crystal  space group  system  method  remark  result  experiment
In₆Ga₂P₃As₅  P1  neutral vacant Ga site (next to 1 As and 3 P), 32-site supercell  r²SCAN  -  mean outward NN displacement Δr around the defect -0.088 Å; maximum change in position of a host atom 0.306 Å  -
K₂OsO₂Cl₄  I4/mmm  substitutional Br on the Cl site, 1 in every 16 substituted  PET-OMat-S (machine-learned potential)  -  substitution energy 0.5 eV  -
ZnCN₂  I4̄2d  (110) facet, 6.2 Å thick film  HSE  -  average nearest-neighbour interatomic distance 1.388 Å; film thickness (nucleus to nucleus) 4.775 Å; shortest interatomic distance d_min 1.182 Å  -
stannite Cu₂CdGeSe₄  -  substitutional Sb on the Cd site, 1 in every 5 substituted  DFT-LDA  doubtful: the moment doesn't fit the electron count, so bands are partly filled on this k-mesh  cell spin magnetic moment 0.898 μ_B; maximum site-projected spin moment 0.297 μ_B  -
Ga6Te3SeS2  Cm  sheet, 2 layers  r2SCAN+rVV10+SOC  -  theoretical lowest direct band-gap energy E_dir 1.711 eV  -
Hf₃Zr₃CoIn₂  P6̄2m  -  MACE-MPA-0 (machine-learned potential)  -  cell volume per atom 21 A^3/atom  -
V₂WFe₄Ga  Pmmm  -  PBEsol+DMFT  -  theoretical band gap 0.0 eV  -
Sr3CaPd2Ni2As8  Cm  -  MACE-MPA-0 (machine-learned potential)  -  polycrystalline shear wave velocity 2.035 km/s; Debye temperature from elastic constants 246.2 K  -
Sr₂Pb  Pnma  -  SevenNet-0 (machine-learned potential)  doubtful: it relaxed to a cell whose proportions differ from the given one's by over 8%  cell volume per atom 41 A^3/atom  volume = 38.47 Å³/atom (diffraction)
WAlO4  P21/c  (010) surface, 4.5 Å film  TM  -  theoretical band gap 0.0 eV  -
MgHf4InN2  P-6m2  -  GGA-PBEsol  without LO-TO splitting  highest optical phonon frequency at Γ 543 cm-1  -
Al₆AsSb₅  C2  (100) facet, 12.9 Å thick film  HSE  -  surface energy per unit area 0.6 J m-2  -
YRhPdZn  F4̄3m  (110) facet, 9.1 Å thick film  GGA-PBEsol  doubtful  near-Fermi-level density of states (DOS, window half-width ≈ 0.2 eV) 0.482 states/eV per atom  -
ZrNbCu₂Si₄  P4mm  neutral Si antisite on the Cu site, 32-atom supercell, referenced to the pure elements  GGA-PBEsol  -  defect formation energy 0.9 eV  -
TiTa₂Mo₆  P3̄1m  substitutional Mn on the Mo site, 1 in every 18 substituted  GGA-PBEsol  -  near-Fermi-level density of states (DOS, window half-width ≈ 0.4 eV) 0.671 states/eV per atom  -
MgB₂F₈  C2/m  neutral vacant F site (site 1 of 3), 33-site supercell  HSE06+D3(BJ)  -  theoretical maximum gap around the Fermi energy 5.090 eV; theoretical highest occupied to lowest unoccupied eigenvalue gap 3.499 eV; cell spin magnetic moment 1 μ_B; maximum site-projected spin moment 0.142 μ_B  -
MnFeB₃  Cmcm  (001) facet, 8.8 Å thick film  GGA-PBEsol  -  surface energy per unit area 3.0 J m-2  -
RhNi₃Si₂  Pmc2₁  (010) facet, 13.8 Å thick film  r2SCAN+rVV10  -  electron work function 4.7 eV  -
Ru₄Rh₃  P6₃/m  (0001) facet, 6.4 Å thick film  HSE  -  theoretical band gap 0.0 eV  -
Sr₂Rh₄GeSb₃  P4̄m2  neutral Rh antisite on the Sb site (4-fold site), 30-site supercell  r2SCAN+SOC  -  near-Fermi-level density of states (DOS, window half-width ≈ 0.4 eV) 0.627 states/eV per atom  -
MnSbTe  P3m1  -  rVV10  -  C12 18.20 GPa; C13 28.83 GPa; C33 51.85 GPa; C44 12.09 GPa; maximum site-projected spin moment 3.001 μ_B; VRH Poisson's ratio 0.327  -
Cd₄HgSeTe₄  P1  substitutional Ga on the Cd site (site 4 of 4), 1 in every 12 substituted  PBEsol+D3(BJ)  doubtful: it includes the strain energy of another functional's geometry  substitution energy 0.7 eV  -
WMo₂SSe₅  Cm  -  rev-vdW-DF2  -  formation energy from the elements -0.7 eV/atom  -
HgZn4SeTe4  Cm  (010) surface, 6.4 Å film  r2SCAN+rVV10  -  electron affinity (EA) 3.5 eV  -